compound, space group, system, functional, remark, result, experiment
Li3VF6, R-3, -, PBE, -, largest local magnetic moment (spin contribution) 1.857 Bohr magnetons, -
Ba2VIrO6, Fm-3m, -, r2SCAN, -, largest local magnetic moment (spin contribution) 0.000 Bohr magnetons, -
MnSrSiO4, "P2_12_12_1, No. 19", -, r2SCAN, -, largest local magnetic moment (spin contribution) 4.510 Bohr magnetons, -
Nb2TiVO8, Cm, -0.75% uniaxial strain along [010], PBEsol, -, largest local magnetic moment (spin contribution) 1.644 Bohr magnetons; E_strain 0.326 meV atom⁻¹; axial stress under uniaxial loading (tensile positive) -1.679 GPa, -
Fe9Co3O16, P-4m2, -, PBE+U, -, largest local magnetic moment (spin contribution) 4.280 Bohr magnetons, -
RuLaBa2O6, "R-3, No. 148", at p = 5 GPa, PBE, -, largest local magnetic moment (spin contribution) 1.981 Bohr magnetons, "RuLaBa2O6 (P-1) at ambient pressure: ordered moment 1.96 μB (powder, for Ru, neutron diffraction)"
Mn2YBaO6, "C2/m, No. 12", -, r2SCAN, -, largest local magnetic moment (spin contribution) 3.420 Bohr magnetons, -
MnNa5O4, "Pmn2_1, No. 31", antiferromagnetic order between adjacent (001) planes, PBE, -, largest local magnetic moment (spin contribution) 3.370 Bohr magnetons; ΔE vs. FM start -3.10 meV per Mn atom, -
Zr5NiSb3, P63/mcm, -, PBE, -, largest local magnetic moment (spin contribution) 0.000 Bohr magnetons, -
MnFeBr6, R3, +2.4% biaxial strain in the (0001) plane, LDA, -, largest local magnetic moment (spin contribution) 3.788 Bohr magnetons, -
LaCrO3, Pm-3m, -, AM05, not the ground state, largest local magnetic moment (spin contribution) 2.630 Bohr magnetons, "LaCrO3 (Pnma): ordered moment 2.8 μB (powder, for Cr, neutron diffraction)"
HfNiO3, "R3c, No. 161", -, mBJ, -, largest local magnetic moment (spin contribution) 1.769 Bohr magnetons, -